Simulation summary

Q: What does r²SCAN give for hexagonal diamond Si in P63/mmc (+0.8% uniaxial strain along [0001])?
A: The lowest optical phonon at the zone centre (negative if imaginary) is 113.0 cm⁻¹.

Task: estimate the GGA-PBEsol result for trigonal Mg2Zn2S3Se in P3m1 ((0001) biaxial strain, ε = -0.8%).
Answer: static permittivity 8.1

Q: What does PET-MAD-S 1.6+D3(BJ) (machine-learned potential) give for tetragonal Ba2Cd2BiAsF2 in P4mm ((001) biaxial strain, ε = -1%)?
A: The volume is 24.5 Å³/atom.

Q: What does GGA-PBE give for Ti4CrC5 in R-3m?
A: The volume is 9.8 Å³/atom.

Task: estimate the GGA-PBE result for rhombohedral Sr2NCl in R-3m.
Answer: energy of formation -1.44 eV/atom

Q: What does PET-MAD-S 1.6 (machine-learned potential) give for monoclinic ordered Sc0.5In0.5N in C2/m ((001) biaxial strain, ε = +0.5%)?
A: The energy relative to the unstrained cell is 0.665 meV/atom and the mean in-plane stress, positive in tension is 1.788 GPa.

Q: What does AM05 give for tetragonal GaInAl2N4 in P4/mmm (8 GPa)?
A: The mean electron mass is 0.27 m_e.

Q: What does r²SCAN give for delafossite InCuO2 (1.5 GPa)?
A: The lattice constant a is 3.295 Å, the lattice constant c is 17.37 Å, the density is 6.418 g/cm³, the mean distance to the nearest neighbour is 1.918 Å and the mean distance from the In site to its 6 nearest neighbours is 2.179 Å.
Measurements on InCuO2 (3-layer polytype, R-3m) at ambient pressure find a = 3.29, c = 17.39 Å (powder).

Q: What does GGA-PBE give for Ti2CrN3 in P-3m1?
A: The computed band gap is 0.00 eV.

Task: estimate the GGA-PBEsol result for hexagonal Zr2AlN in P6_3/mmc.
Answer: density of states at the Fermi level 0.384 states/eV per atom, shear modulus (Hill average) 100.8 GPa, Young's modulus (Hill average) 247.7 GPa, elastic constant C11 281.1 GPa, elastic constant C12 83.17 GPa and elastic constant C13 95.89 GPa

Task: estimate the PBE+D3(BJ) result for hexagonal Ti3ReS8 in P-6m2 (using the Mo3ReS8 cell parameters).
Answer: net moment 0.01 μB/atom

Task: estimate the GGA-PBE result for rhombohedral NbCu in R-3m.
Answer: energy of formation 0.25 eV/atom

Q: What does DFT-LDA give for a 2D sheet of PbI2?
A: The ionization energy is 6.37 eV.

Q: What does rVV10 give for hexagonal VNbS4 in P-6m2 ((0001) biaxial strain, ε = -1.2%)?
A: The net moment is 0.17 μB/atom.

Q: What does SevenNet-l3i5 (machine-learned potential) give for tetragonal ordered Hf0.75Zr0.25O2 in P-42m?
A: The energy of formation is -3.45 eV/atom.

Task: estimate the MACE-MPA-0 (machine-learned potential) result for orthorhombic ordered Hf0.5Ti0.5Ge in Pmma ((001) biaxial strain, ε = +1.2%) (remark: doubtful).
Answer: volume 17.7 Å³/atom

Q: What does SevenNet-0 (machine-learned potential) give for Sr2RuSnO6 in I4/m (+0.8% uniaxial strain along [001])?
A: The volume is 13.3 Å³/atom.

Q: What does GLLB-SC give for rhombohedral InScO3 in R3c (20 GPa)?
A: The computed band gap is 5.87 eV.

Task: estimate the GGA-PBE result for cubic Ge5C3 in P-43m.
Answer: density 5.602 g/cm³, mean distance to the nearest neighbour 2.104 Å, lattice constant a 4.909 Å and mean distance from the Ge site to its 4 nearest neighbours 2.162 Å

Q: What does GGA-PBE give for Nb3Mo3Co7 in R3m (+1% uniaxial strain along [0001])?
A: The volume is 13.2 Å³/atom.

Q: What does GGA-PBEsol give for bcc Cs ((111) biaxial strain, ε = -1.5%)?
A: The lattice constant a is 5.976 Å, the density is 2.069 g/cm³, the mean distance to the nearest neighbour is 5.141 Å, the shortest distance from Cs to its first shell of neighbours is 5.141 Å, the longest distance from Cs to its first shell of neighbours is 5.279 Å and the strain normal to the (111) plane is 1.493 %.
When unstrained Cs (bcc, Im-3m) is measured, a = 6.13 Å (298 K) and the density is 1.903 g/cm³ (273 K, given as specific gravity).

Q: What does AM05+U give for MnIn2O4 in Fd-3m (+1.5% biaxial strain in the (001) plane)?
A: The largest spin moment on one atom is 4.596 μB.

Task: estimate the GGA-PBE result for orthorhombic ordered Zr0.5Ti0.5Si in Pmn2_1 ((001) biaxial strain, ε = -1%).
Answer: density of states within about 0.2 eV of the Fermi level 0.302 states/eV per atom, energy relative to the unstrained cell 3.399 meV/atom and mean in-plane stress, positive in tension -3.217 GPa

Task: estimate the GGA-PBE result for a 2D sheet of SnGeS2TeSe (remark: doubtful).
Answer: density of states within about 0.2 eV of the Fermi level 0.212 states/eV per atom